Crystal & Space group & Case & Functional & Remark & Result & lab value \\
\hline
h-ScN & P63/mmc & started as wurtzite & PBE & doubtful & orientationally averaged electronic relative permittivity ε_r,∞ 8.150; directionally averaged long-wavelength refractive index 2.855 & ScN (Fm-3m): electronic permittivity 8.3 (film, spectroscopic ellipsometry), refractive index 2.46 \\
TlPbI3 & Cmcm, no. 63 & +4.5% shear strain between [001] and [100] & PBE & - & orientationally averaged electronic relative permittivity ε_r,∞ 6.190; directionally averaged long-wavelength refractive index 2.488 & - \\
ordered Sc0.5Al0.5N & P4/mmm, no. 123 & -1% biaxial strain in the (001) plane & PBE & doubtful & orientationally averaged electronic relative permittivity ε_r,∞ 9.614 & - \\
SrTiO3 & Amm2, no. 38 & - & PBEsol & - & orientationally averaged electronic relative permittivity ε_r,∞ 6.243; directionally averaged long-wavelength refractive index 2.499; softest optical mode frequency at q = 0 (negative if unstable) -50.28 1/cm & SrTiO3 (Pm-3m): refractive index 2.2907 (at 1400 nm); SrTiO3 (cubic perovskite, Pm-3m): electronic permittivity 5.1 (single crystal, ellipsometry) \\
AlAs & - & at 6 GPa & PBE & - & orientationally averaged electronic relative permittivity ε_r,∞ 9.120 & AlAs (F-43m) at ambient pressure: electronic permittivity 8.16 \\
CdZn3Te4 & P-43m & - & PBEsol & doubtful & orientationally averaged electronic relative permittivity ε_r,∞ 9.264; directionally averaged long-wavelength refractive index 3.044 & - \\
layered hexagonal AlN & - & +1.2% uniaxial strain along [0001] & PBE & - & orientationally averaged electronic relative permittivity ε_r,∞ 4.683; directionally averaged long-wavelength refractive index 2.164; birefringence n_∥ − n_⊥ relative to the optic axis 0.131 & unstrained AlN (P63mc): electronic permittivity 4.6, refractive index 2.1 (infrared) \\
TiO2 & Fd-3m, no. 227 & at 4.5 GPa & PBE & - & orientationally averaged electronic relative permittivity ε_r,∞ 3.185; directionally averaged long-wavelength refractive index 1.784; birefringence n_∥ − n_⊥ relative to the optic axis 0.000 & TiO2 (anatase, I41/amd) at ambient pressure: refractive index 2.6 (at 589 nm, single value); TiO2 (rutile, P42/mnm) at ambient pressure: electronic permittivity 7 (single crystal, direction not clearly stated), size of the birefringence 0.287 (visible) \\
ScAl5N6 & C2/m, no. 12 & +2% uniaxial strain along [010] & LDA & - & orientationally averaged electronic relative permittivity ε_r,∞ 6.117; directionally averaged long-wavelength refractive index 2.473 & - \\
wurtzite GaN & P63mc & at 9 GPa & PBEsol & - & orientationally averaged electronic relative permittivity ε_r,∞ 5.777; directionally averaged long-wavelength refractive index 2.404; birefringence n_∥ − n_⊥ relative to the optic axis 0.037 & GaN (P63mc) at ambient pressure: refractive index 2.33; GaN (hexagonal, P63mc) at ambient pressure: electronic permittivity 5.35 (298 K) \\
wurtzite BP & P63mc & +2% biaxial strain in the (0001) plane, other dimensions held & PBEsol+D3(BJ) & - & orientationally averaged electronic relative permittivity ε_r,∞ 9.289 & unstrained BP (zinc-blende, F-43m): electronic permittivity 8.2 \\
BaCaMg4As4 & P2/m, no. 10 & -2.4% biaxial strain in the (001) plane & PBEsol & doubtful & orientationally averaged electronic relative permittivity ε_r,∞ 9.455; directionally averaged long-wavelength refractive index 3.075 & - \\
rock-salt MgS & - & at 5 GPa & r2SCAN+D3(BJ)-ATM & - & orientationally averaged electronic relative permittivity ε_r,∞ 4.938; directionally averaged long-wavelength refractive index 2.222; birefringence n_∥ − n_⊥ relative to the optic axis 0.000 & MgS (halite structure, Fm-3m) at ambient pressure: refractive index 2.27 (at 589 nm); MgS (rock-salt, Fm-3m) at ambient pressure: electronic permittivity 5.11 \\
MgPb2S2Se & Immm, no. 71 & -2.4% biaxial strain in the (001) plane & PBE & doubtful & orientationally averaged electronic relative permittivity ε_r,∞ 11.99; directionally averaged long-wavelength refractive index 3.463 & - \\
ordered Mg0.5Zn0.5O & Pmc21, no. 26 & +3% uniaxial strain along [100] & PBEsol+D3(BJ) & - & orientationally averaged electronic relative permittivity ε_r,∞ 3.747; directionally averaged long-wavelength refractive index 1.936 & - \\
rock-salt CaSe & Fm-3m & - & PBE & - & orientationally averaged electronic relative permittivity ε_r,∞ 5.623; directionally averaged long-wavelength refractive index 2.371; birefringence n_∥ − n_⊥ relative to the optic axis 0.000 & electronic permittivity 5.04 (rock-salt), refractive index 2.292 (at 555 nm) \\
anti-Ruddlesden-Popper Ca4Sb2O & - & - & PBE & doubtful & orientationally averaged electronic relative permittivity ε_r,∞ 9.818; directionally averaged long-wavelength refractive index 3.133 & - \\
Cs2O & R-3m & -1% biaxial strain in the (0001) plane & PBE & doubtful & orientationally averaged electronic relative permittivity ε_r,∞ 4.650 & - \\
alpha-Li3N & - & -1% biaxial strain in the (0001) plane & PBEsol & doubtful & orientationally averaged electronic relative permittivity ε_r,∞ 5.985; directionally averaged long-wavelength refractive index 2.446 & unstrained Li3N (P6/mmm): refractive index 2.12 (at 589 nm) \\
hexagonal ZnSe & - & - & PBE & doubtful & orientationally averaged electronic relative permittivity ε_r,∞ 7.208 & ZnSe (phase not stated): electronic permittivity 5.9 (optical dielectric constant) \\
ordered Zr0.5Hf0.5O2 & I-4m2, no. 119 & on the lattice of ZrTiO4 & PBE & - & orientationally averaged electronic relative permittivity ε_r,∞ 4.265; directionally averaged long-wavelength refractive index 2.065; birefringence n_∥ − n_⊥ relative to the optic axis -0.053 & - \\
Ba2ZrTiO6 & Fm-3m, no. 225 & at 10 GPa & PBE & - & orientationally averaged electronic relative permittivity ε_r,∞ 5.595; directionally averaged long-wavelength refractive index 2.365; birefringence n_∥ − n_⊥ relative to the optic axis 0.000 & - \\
ordered Mg0.25Zn0.75O & Amm2, no. 38 & -2% uniaxial strain along [010] & PBE & doubtful & orientationally averaged electronic relative permittivity ε_r,∞ 4.189; directionally averaged long-wavelength refractive index 2.047 & - \\
4H-SiC & - & - & PBE & - & orientationally averaged electronic relative permittivity ε_r,∞ 7.067 & electronic permittivity 6.78 (4H, along c) \\
cubic perovskite CsCdF3 & - & +2.4% shear strain between [001] and [110] & PBEsol & - & orientationally averaged electronic relative permittivity ε_r,∞ 2.644; directionally averaged long-wavelength refractive index 1.626 & - \\
zinc-blende CdS & F-43m & - & PBE & doubtful & orientationally averaged electronic relative permittivity ε_r,∞ 6.282; directionally averaged long-wavelength refractive index 2.506 & electronic permittivity 5.27 (zincblende), refractive index 2.5 (hawleyite, at 589 nm) \\
w-BN & - & - & PBE+D3 & - & orientationally averaged electronic relative permittivity ε_r,∞ 4.545 & BN (phase not stated): electronic permittivity 4.5 (optical dielectric constant) \\
tetragonal CaTiO3 & I4/mcm & - & LDA & - & orientationally averaged electronic relative permittivity ε_r,∞ 6.391; directionally averaged long-wavelength refractive index 2.528; birefringence n_∥ − n_⊥ relative to the optic axis 0.008 & CaTiO3 (Pnma): electronic permittivity 5.7 (single crystal, infrared reflectivity fit); CaTiO3 (perovskite, Pnma): refractive index 2.34 (natural mineral); CaTiO3 (perovskite, orthorhombic, Pnma): size of the birefringence 0.002 (single crystal, at 589 nm) \\
rock-salt SrTe & Fm-3m & +1% uniaxial strain along [111] & PBE & - & orientationally averaged electronic relative permittivity ε_r,∞ 5.931; directionally averaged long-wavelength refractive index 2.435; birefringence n_∥ − n_⊥ relative to the optic axis 0.005 & unstrained SrTe (Fm-3m): refractive index 2.408 (at 589 nm) \\
ZnTe & - & +1.5% biaxial strain in the (001) plane, other dimensions held & AM05 & doubtful & orientationally averaged electronic relative permittivity ε_r,∞ 9.363 & unstrained ZnTe (F-43m): electronic permittivity 7.3 (optical dielectric constant) \\
gamma-AgI & - & started as zinc blende & PBE+D3(BJ) & - & orientationally averaged electronic relative permittivity ε_r,∞ 5.275 & electronic permittivity 4.9 (zincblende) \\
rock-salt BaSe & - & - & PBE & - & orientationally averaged electronic relative permittivity ε_r,∞ 5.229; directionally averaged long-wavelength refractive index 2.287; birefringence n_∥ − n_⊥ relative to the optic axis 0.000 & electronic permittivity 4.97 (rock-salt), refractive index 2.268 (B1, at 589 nm) \\